Computed values

Task: estimate the r2SCAN+rVV10 result for SrRhP in P-6m2.
Answer: volume per atom 21.2 Å^3/atom

Q: What does r²SCAN give for MnIrPtZn in P4mm?
A: The net magnetization is 0.00 μB/atom.

Q: What does r²SCAN give for In3Zr2 in P4/m?
A: The mass density is 7.90 g/cm3, the E_coh is 4.14 eV atom⁻¹ and the N(EF) is 0.505 per eV per atom.

Q: What does r²SCAN give for HNaO4Sc2 in P2_1/m?
A: The volume per atom is 11.0 Å^3/atom.

Task: estimate the r²SCAN result for CuK2LiO2 in Fmmm.
Answer: mass density 2.54 g/cm3, energy above the convex hull of competing phases 50 meV/atom and E_coh 3.46 eV atom⁻¹

Task: estimate the r2SCAN+U result for CsCuMnF5 in Imma.
Answer: E_f -2.60 eV atom⁻¹

Q: What does r2SCAN+U give for FeNi2O6Ta in R3?
A: The mass density is 7.14 g/cm3 and the energy above the convex hull of competing phases is 31 meV/atom.

Measurements on B5Ca2Os3 (C2) find a volume of 14.06 Å³/atom (diffraction).
Task: estimate the r²SCAN result for B5Ca2Os3 in C2.
Answer: volume per atom 14.0 Å^3/atom

In experiments on Sr2CaTeO6 (P21/c), the volume is 13.91 Å³/atom (diffraction).
Task: estimate the r2SCANh result for Sr2CaTeO6 in Fm-3m.
Answer: volume per atom 13.9 Å^3/atom

Experiment gives BrK (Fm-3m) a band gap of 7.3 eV (threshold of recombination-luminescence excitation) and a density of 2.75 g/cm³ (rocksalt).
Task: estimate the r2SCAN0 result for rock-salt BrK in Fm-3m.
Answer: calculated smallest direct gap 6.65 eV, mass density 2.75 g/cm3 and energy above the convex hull of competing phases -315 meV/atom

Q: What does r²SCAN give for Cu2LaO4 in C2/c?
A: The mass density is 6.51 g/cm3 and the energy above the convex hull of competing phases is -16 meV/atom.

Task: estimate the r2SCAN+rVV10 result for Na2SnN2 in P-3m1.
Answer: volume per atom 16.2 Å^3/atom

Task: estimate the r2SCAN+rVV10 result for ordered Na0.5Li0.5BeN in C222_1.
Answer: E_f -0.85 eV atom⁻¹

Q: What does r²SCAN give for Ga5Rh4Ru in R-3m?
A: The net magnetization is 0.00 μB/atom.

Task: estimate the r²SCAN result for B6Mn12Th in C2/m.
Answer: calculated E_gap 0.00 eV

Task: estimate the vdW-DF-cx result for Pd4SbTe7 in P3m1.
Answer: volume per atom 24.1 Å^3/atom

As measured, Ni3O6Te (R3) has a volume of 10.34 Å³/atom (diffraction).
Task: estimate the r2SCAN+U result for Ni3O6Te in P-1.
Answer: volume per atom 11.0 Å^3/atom

Task: estimate the r²SCAN result for WFeB2 in Pnma (no spin).
Answer: mass density 11.97 g/cm3, E_coh 6.43 eV atom⁻¹ and N(EF) 0.61 per eV per atom

Task: estimate the r²SCAN result for BNV3 in Cmcm.
Answer: bulk elastic modulus 286 GPa

Q: What does r2SCAN+rVV10 give for B2HgS4 in P-1?
A: The mass density is 3.84 g/cm3, the energy above the convex hull of competing phases is 39 meV/atom and the E_coh is 4.04 eV atom⁻¹.

Q: What does r²SCAN give for CuHf2Mn in P4/mmm?
A: The mass density is 11.41 g/cm3, the energy above the convex hull of competing phases is 81 meV/atom, the E_coh is 5.05 eV atom⁻¹ and the N(EF) is 0.71 per eV per atom.

Q: What does r2SCAN+U give for Ba2MnNbO6 in C2/c?
A: The mass density is 6.40 g/cm3 and the energy above the convex hull of competing phases is 2 meV/atom.

Task: estimate the r²SCAN result for BaIrZn4 in Cmcm.
Answer: volume per atom 19.6 Å^3/atom

Q: What does r2SCAN+rVV10 give for AcCl4Cu in I4_1/a?
A: The mass density is 4.74 g/cm3, the energy above the convex hull of competing phases is 52 meV/atom and the E_coh is 4.34 eV atom⁻¹.

Q: What does r²SCAN give for Al2Ba6Si7Zn5 in P3m1?
A: The volume per atom is 26.3 Å^3/atom.

Task: estimate the PBE result for CuGe2NdPt in P4/nmm (remark: 4f moments left out).
Answer: net magnetization 0.00 μB/atom

Q: What does r2SCAN+U give for NaO2V in I4_1/amd?
A: The net magnetization is 0.00 μB/atom.

Task: estimate the r²SCAN result for Al6DyMn6 in Imm2 (remark: 4f moments left out).
Answer: highest magnetic moment on any atom 3.13 μ_B, magnetization 0.00 T, absolute DOS spin polarization at EF 0.0 % and energy change from FM to the most stable non-FM ordering -155 meV per magnetic atom

Q: What does r²SCAN give for Al2FeLu2Ni3 in Pn-3m?
A: The volume per atom is 14.8 Å^3/atom.

Task: estimate the r²SCAN result for LaInGaH in P3m1.
Answer: bulk elastic modulus 63 GPa

Q: What does G₀W₀@r2SCAN, before the exciton give for ilmenite CdO3Ti in R-3?
A: The calculated G0W0 band gap without excitonic effects is 4.85 eV.

As measured, PbZrS3 (Pnma) has a volume of 23.63 Å³/atom (diffraction).
Q: What does r²SCAN give for PbZrS3 in Pnma?
A: The volume per atom is 23.5 Å^3/atom.